Calculated properties

Crystal  Symmetry  Case  Method  Remark  Calculated minimum direct band gap [eV]  experiment
HfSSe  -  sheet  DFT-HSE06  -  2.387  -
quartz (SiO2)  P3_221, #154  -  DFT-PBE  -  6.036  SiO2 (P42/mnm): optical gap = 8.75 eV (single crystal, 290 K, optical absorption threshold)
defect chalcopyrite CdGa2Te4  -  uniaxial [001] strain of +1.5%, laterally clamped  HSE06@PBE  -  1.615  -
PtS2  -  isolated sheet  HSE06@PBE  -  2.787  -
SnGe3Se3Te  Pm  -  GLLB-SC  -  1.046  -
Rb3Bi  Fm-3m, #225  at p = 2 GPa  DFT-HSE06  -  1.331  -
GaAlAsSb  R3m, #160  (0001)-plane biaxial strain: -3%  HSE06@PBE  -  1.139  -
monoclinic ZrO2  -  (010)-plane biaxial strain: +1.6%  PBE0@PBE  -  6.465  unstrained ZrO2 (monoclinic, P21/c): smallest direct gap = 5.3 eV (electron energy loss spectroscopy)
rutile TiO2  P4_2/mnm, #136  (100)-plane biaxial strain: +1.2%  r²SCAN0  -  4.381  unstrained TiO2 (rutile, P42/mnm): smallest direct gap = 3.2 eV
SnZnS2  Pm, #6  -  r²SCANh  doubtful: the step to a band edge, which was taken from another method's bands, may not hold here  0.636  -
spinel ZnGa2O4  -  -  SCAN  -  2.927  -
zinc-blende GaP  F-43m  -  WC  -  1.994  smallest direct gap = 2.78 eV (zincblende, 300 K, at zone centre)